| crystal | symmetry | case | functional | remark | result | expt. |
|---|---|---|---|---|---|---|
| GeTi | P6$_3$/mmc, hexagonal | - | HISS | without LO-TO splitting | highest optical phonon frequency at Γ 326 cm^-1 | - |
| HfNZnZr | C2/m, monoclinic | - | r2SCAN | - | volume per atom 15.6 Å³/atom | - |
| CsKO$_2$Pd | C2/m, monoclinic | - | MACE-MPA-0 (machine-learned potential) | - | volume per atom 20.4 Å³/atom | - |
| CsO$_4$RbY$_2$ | P-6m2, hexagonal | - | PBEsol | without LO-TO splitting | highest optical phonon frequency at Γ 494 cm^-1 | - |
| Ge$_4$PtS$_2$Se$_3$ | R3m, rhombohedral | - | r2SCAN | - | volume per atom 19.9 Å³/atom | - |
| ZrSiO$_4$ (zirconium silicate) | I-4m2, tetragonal | - | HSE06 | - | calculated band gap 6.41 eV | ZrSiO4 (body-centred tetragonal, I41/amd): band gap 6.5 eV (approximate experimental value) |
| double perovskite barium magnesium tungstate | Fm-3m, cubic | - | PBEsol | - | lowest optical-branch frequency at the BZ center (negative for an imaginary mode) 116.6 cm^-1; average ε$_∞$ 4.619; direction-averaged n(0) 2.149; birefringence Δn (n$_e$ − n$_o$) 0.000 | - |
| CuRh$_2$Si$_2$ | P4/mbm, tetragonal | - | r2SCAN+rVV10 | - | DOS within ~0.2 eV of E$_F$ 0.200 states/eV per atom | - |
| CCaFKO$_3$ | P-6m2, hexagonal | - | PBEsol | - | volume per atom 14.2 Å³/atom | volume 14.34 Å³/atom (295 K, diffraction) |
| InPd | Pm-3m, cubic | biaxially strained by -1% in the (111) plane | PET-MAD-S 1.6 (machine-learned potential) | - | lowest optical-branch frequency at the BZ center (negative for an imaginary mode) 127.5 cm^-1 | - |
| Li3Ga3SSe5 | Cm | - | rVV10 | - | calculated band gap 0.00 eV | - |
| Cd$_3$Se$_4$Zn | Amm2, orthorhombic | [010]–[100] shear strain: +1.2% | r2SCANh | - | calculated smallest direct gap 1.655 eV; elastic strain energy 0.128 meV per atom; shear stress component 0.127 GPa | - |
| AsCaClMg$_3$Se$_2$ | Immm, orthorhombic | - | PBEsol | doubtful | average ε$_∞$ 6.651; direction-averaged n(0) 2.579 | - |
| CGe$_3$Si$_2$SnZr | Cm, monoclinic | - | r2SCAN | - | volume per atom 20.2 Å³/atom | - |
| AlCuGa | I4mm, tetragonal | - | PBEsol | - | lowest optical-branch frequency at the BZ center (negative for an imaginary mode) 88.75 cm^-1 | - |
| BaNb$_2$O$_6$ (barium metaniobate) | Pbam, orthorhombic | - | PBEsol | - | modulus of rigidity (Hill average) 59.69 GPa; Hill Young's modulus E$_H$ 154.7 GPa; Hill-averaged Poisson ratio 0.296; longitudinal sound velocity v$_l$ (polycrystalline) 6.034 km/s; polycrystalline transverse sound velocity 3.248 km/s; Debye temperature from elastic wave velocities 451.5 K | - |
| MgCdZn3S5 | R3m | - | PBEsol | doubtful | Tr(κ$_L$)/3 at room temperature 8.891 W/m-K; c-axis phonon thermal conductivity κ$_{ph}$ at room temperature 4.378 W/m-K | - |
| AuMgPtSc | F-43m, cubic | - | HSE06 | - | K$_0$ 116 GPa | - |
| YNbS4 | P2/c | on the lattice of LaNbS4 | sX-LDA | - | calculated band gap 1.27 eV | - |
| Au2Cu2SnSb | I4mm | - | MACE-MPA-0 (machine-learned potential) | - | E$_{form}$ -0.06 eV atom⁻¹ | - |
| CSe | P2$_1$3, cubic | - | rVV10 | doubtful | lowest optical-branch frequency at the BZ center (negative for an imaginary mode) 45.32 cm^-1 | - |
| CdMg$_4$S$_5$ | R3m, rhombohedral | - | r2SCAN | - | calculated smallest direct gap 2.851 eV | - |
| Zn3Al | R-3m | - | HSE06 | - | calculated band gap 0.00 eV | - |
| C$_4$MoTi$_4$W | Pm, monoclinic | - | RPA@r2SCAN | - | E$_{mix}$ (ref. Ti$_2$WC$_2$ and Ti$_2$MoC$_2$, both R3m) -4.150 meV per atom | - |